Computed values

At the r2SCAN meta-GGA level, Sn4SO7 (R3, No. 146) shows a crystallographic density D_x of 7.074 g/cc, a mean NN distance of 2.119 Å, a cell length a of 7.589 Å, a unit-cell parameter c of 8.739 Å, a mean separation ⟨d⟩ between oxygen and its 3 closest neighbors of 2.129 Å and a mean separation ⟨d⟩ between sulfur and its 3 closest neighbors of 2.392 Å. At the DFT (PBEsol) level, the (10-11) surface plane of PtAg (P-3m1, No. 164) (9.3 Å film) shows a density of states within about 0.2 eV of the Fermi energy of 0.830 states/eV per atom. According to HISS+SOC, Ta3Mn (P4/mmm) has a computed energy band gap of 0.00 eV. According to SevenNet-0 (machine-learned potential), neutral interstitial Gd (Gd_i) in GdSiO (C2/m, No. 12) (24-atom cell, from the pure elements) has an E_f of 1.22 eV. At the PET-OMat-S (machine-learned potential) level, InSn3Se4 (P4/mmm) shows an E_form of -0.44 eV/atom. At the r2SCAN meta-GGA level, the (100) surface of Nb2S (C2/m) (13.6 Å film) shows a mean NN distance of 2.558 Å, an extent of the slab's atomic coordinates along the surface normal of 11.55 Å and a smallest interatomic separation of 2.501 Å. According to HSE06 hybrid DFT, Zn-site Cd (CdZn) (next to 3 Pt and 5 Zn) in Ca3Pt4Zn7 (P-1, No. 2) (1 in 14) has a density of states within about 0.4 eV of the Fermi energy of 0.319 states/eV per atom. At the DFT-LDA level, a neutral O vacancy (site 3 of 3) in Ca3MgO4 (Pmmm) (32-atom cell, from the pure elements) (remark: doubtful: it includes the strain energy of another functional's geometry) shows an E_f of 6.77 eV. According to r²SCAN+D3(BJ), a nanosheet of γ-InSe (2 layers) has an ionization energy of 5.91 eV. At the HSEsol level, a neutral Ba vacancy defect (VBa) (11-fold site) in Ba2Ag (P31m, No. 157) (27-atom cell) shows a density of states within about 0.4 eV of the Fermi energy of 0.890 states/eV per atom. According to DFT (PBEsol), the (110) surface plane of Ag2Cu3Al8 (Cmmm, No. 65) (20.5 Å film) (remark: doubtful) has a work function of 4.39 eV. At the HISS level, Mg2Pd (I4/mcm, No. 140) (remark: doubtful) shows a density of states within about 0.2 eV of the Fermi energy of 0.211 states/eV per atom. At the WC level, Nb4Mo5 (P-3m1, No. 164) shows a density of states within about 0.4 eV of the Fermi energy of 0.570 states/eV per atom. According to r²SCAN+D3(BJ)-ATM, Rb2OsF6 (Fm-3m) (remark: doubtful: the run may have ended in a false, metastable or unconverged electronic or spin state) has a spin polarization around the Fermi energy of -100 %. According to HSE06 hybrid DFT, Al3PAs2 (C2/m, No. 12) has a density of states within about 0.4 eV of the Fermi energy of 0.269 states/eV per atom. At the DFT (PBEsol) level, Ta3B4 (Immm, No. 71) shows a cell volume per atom of 10.2 Å³ per atom. As measured, it has a volume of 10.30 Å³/atom (diffraction). According to vdW-DF, a neutral W vacancy defect (VW) (site 2 of 3) in W3Si5C8 (Cm, No. 8) (32-atom cell) (remark: doubtful: the average over energy may be far from the value at the Fermi level itself, and can even change the other way) has a density of states within about 0.4 eV of the Fermi energy of 0.186 states/eV per atom. According to r2SCAN meta-GGA, La2YGa6 (R-3m, No. 166) has a crystallographic density D_x of 6.321 g/cc, a mean NN distance of 2.725 Å, a cell length a of 7.377 Å, a unit-cell parameter c of 13.13 Å, a mean separation ⟨d⟩ between lanthanum and its 12 closest neighbors of 3.293 Å and a mean separation ⟨d⟩ between yttrium and its 12 closest neighbors of 3.288 Å. According to HISS, the (100) surface of MgHg2Te3 (Cmc21) (6.9 Å film) has a computed energy band gap of 2.72 eV. At the DFT (PBEsol) level, Fe4Pt3Pd2 (C2/m, No. 12) shows a cell volume per atom of 13.6 Å³ per atom. At the r²SCAN+rVV10 level, a neutral Ba vacancy defect (VBa) (13-fold site) in Ba3SnO (Imma, No. 74) (30-atom cell) shows a computed HOMO-LUMO energy gap ΔE_HL of 0.000 eV. At the r2SCAN meta-GGA level, Sr3Ag3Zn7Ga (P-1, No. 2) (middle pair) shows a density of states within about 0.4 eV of the Fermi energy of 0.418 states/eV per atom and a pair association energy (negative favors association) of 0.013 eV. According to HSEsol, Ge substituting for Ag in alpha-AgGaO2 (R-3m) (1 in 7) has a computed widest DOS gap near the Fermi level E_F of 1.434 eV, a computed HOMO-LUMO energy gap ΔE_HL of 0.000 eV, a M_tot per cell of 1 μ_B and a largest single-site spin moment (m_max) of 0.161 μ_B. When undoped AgGaO2 (3-layer polytype, R-3m) is measured, the band gap is 2.5 eV (powder, diffuse reflectance). According to HSE06 hybrid DFT, the (001) surface plane of Ba4PdAu (C2/c, No. 15) (9.5 Å film) has a density of states within about 0.2 eV of the Fermi energy of 0.783 states/eV per atom.